With OFR2, we obtain for Bi2O2Se (I4/mmm, #139) ([100] axis strained by +1.5%, remaining dimensions unchanged) (remark: doubtful: the result may have an error that comes from the set-up or the analysis) an electron effective mass of 0.17 m_e. As measured, unstrained Bi2O2Se (tetragonal anti-ThCr2Si2 type, I4/mmm) has an electron mass of 0.17 m_e (single crystal, in the basal plane, Shubnikov-de Haas).
Calculations on LiNbO3-type ZnSnO3 (R3c, #161) (+2.4% strain applied along the [1-100] axis) with WC yield an electron effective mass of 0.18 m_e.
Calculations on ZnWN2 (P6_3/mmc, #194) with r²SCAN+SOC yield an electron effective mass of 0.47 m_e.
Calculations on Ag2AlBSe4 (I-4, #82) with r²SCAN yield an electron effective mass of 0.16 m_e.
With HSE12s, we obtain for stannite Cu2CdSiTe4 (I-42m) (remark: doubtful) an electron effective mass of 0.13 m_e.
With vdW-DF, we obtain for Ba2Li4Sn2SeS5Te2 (Cm, #8) an electron effective mass of 0.49 m_e.
With r²SCAN+D3(BJ), we obtain for Ga2STe2 (C2/m, #12) (shear strain of +1.2% between the [001] and [010] directions) (remark: doubtful) an electron effective mass of 0.30 m_e.
Calculations on KLiWO4 (I-4) with r²SCAN yield an electron effective mass of 0.92 m_e.